{"formula": "Ta2Zr4SiC4", "sg": "C2/m, No. 12", "xc": "DFT (r2SCAN)", "shortest Si–neighbor distance in the first coordination shell [Å]": 2.400, "longest Si–X distance (X = first-shell neighbor) [Å]": 2.533}
{"formula": "AgC5N6H3", "sg": "P21/c, No. 14", "case": "+1.2% uniaxial strain along [001]", "xc": "DD-r2SCANH", "calculated lowest direct bandgap [eV]": 4.360}
{"formula": "C10H10Cl4N2Pt", "sg": "C2/m", "case": "at 3 GPa", "xc": "HSE06+D3(BJ)", "lowest optical phonon frequency at Γ (imaginary shown as negative) [1/cm]": 63.80}
{"formula": "CdAg2AuSc4", "sg": "R-3m, No. 166", "case": "+3% uniaxial strain along [0001]", "xc": "DFT-LDA", "calculated energy gap [eV]": 0.00}
{"formula": "Sr2CdO3", "sg": "I4/mmm", "xc": "HSE12", "remark": "doubtful", "hole effective mass m_h* harmonically averaged over directions [m_e]": 1.338}
{"formula": "H2TeAsF5", "sg": "P21, No. 4", "xc": "r2SCAN+D3(BJ)", "remark": "doubtful: the cells may differ in a second way, such as a distortion that only some of them made, so their differences needn't come from the stated change", "calculated energy gap [eV]": 3.43}
{"formula": "HfTi4SiN2", "sg": "P-6m2, No. 187", "xc": "PET-OMat-S (machine-learned potential)", "C44 [GPa]": 49.47, "Poisson's ratio (Voigt–Reuss–Hill average)": 0.322, "v_L (polycrystal) [km s⁻¹]": 5.974, "polycrystalline transverse sound velocity [km s⁻¹]": 3.060, "θ_D from elastic constants [K]": 427.1}
{"formula": "GeSi4C2", "sg": "R3m", "case": "+1.5% biaxial strain in the (0001) plane, other dimensions held", "xc": "GFN1-xTB (tight binding)", "electronic DOS in a window of about ±0.4 eV centered on the Fermi energy [states/eV per atom]": 0.158}
{"formula": "B2 RuSi", "xc": "hybrid DFT (HSE06)", "calculated energy gap [eV]": 0.00, "observed": "RuSi (P213): band gap = 0.26 eV (electrical transport)"}
{"formula": "Pt2Au9Mn", "sg": "P4/mmm, No. 123", "xc": "DFT (PBEsol)", "density ρ [g/cm^3]": 18.70, "nearest-neighbor distance averaged over all atoms [Å]": 2.841, "lattice constant a [Å]": 4.043, "unit cell dimension c [Å]": 12.05, "average distance from the Pt site to its 12 nearest neighbors [Å]": 2.859}
{"formula": "YBO2Se", "sg": "Cmc21, No. 36", "case": "-1.2% uniaxial strain along [010]", "xc": "hybrid DFT (HSE06)", "lattice constant a [Å]": 5.634, "unit cell dimension b [Å]": 16.37, "unit cell dimension c [Å]": 4.179, "density ρ [g/cm^3]": 3.632, "nearest-neighbor distance averaged over all atoms [Å]": 1.823, "shortest O–neighbor distance in the first coordination shell [Å]": 1.319, "observed": "YBO2Se (Cmc21): a = 5.662, b = 16.586 Å (on the paper's own axes)"}
{"formula": "IrScBaO6", "sg": "P312, No. 149", "xc": "BEEF-vdW", "V/N [Å³ per atom]": 16.2}
{"formula": "CuCoTi4", "sg": "P4/mmm, No. 123", "case": "-1% biaxial strain in the (110) plane", "xc": "DFT (r2SCAN)", "electronic DOS in a window of about ±0.2 eV centered on the Fermi energy [states/eV per atom]": 0.587, "DOS spin polarization near E_F [%]": 1.71, "maximum local spin moment [Bohr magnetons]": 1.145, "strain energy [meV/atom]": 2.193, "mean in-plane stress σ_∥ (positive = tensile) [GPa]": -2.194}
{"formula": "BeSe", "sg": "P-3m1, No. 164", "case": "on the lattice of BeS", "xc": "HSE06+D3", "calculated energy gap [eV]": 3.23, "observed": "unstrained BeSe (F-43m): band gap = 4.0 eV"}
{"formula": "Sc4RuCo2Zn", "sg": "R-3m", "xc": "HSEsol", "V/N [Å³ per atom]": 15.6}
{"formula": "I2Br", "sg": "C2, No. 5", "case": "-0.5% uniaxial strain along [100]", "xc": "HSE06+D3", "remark": "doubtful: it relaxed to a cell whose proportions differ from the given one's by over 8%", "calculated energy gap [eV]": 2.26}